Calculated properties

yttrium monoaluminate (YAlO3) in Pnma was studied in MACE-MPA-0+D3(BJ) (machine-learned potential), where its average volume per atom equals 10 Å3/atom. As measured, YAlO3 (P63/mmc) has a volume of 12.34 Å³/atom (diffraction). Within PBEsol, Zr3TaC2 in P-3m1 is found to have a computed bandgap energy of 0.0 eV. Within r2SCAN+rVV10, the M-yttrium orthotantalate (110) surface (14.2 Å thin film) is found to have a surface energy σ of 1.4 J m-2. InGa5Sb3BiAs2 in Pm was studied in r2SCAN, where its average volume per atom equals 28 Å3/atom.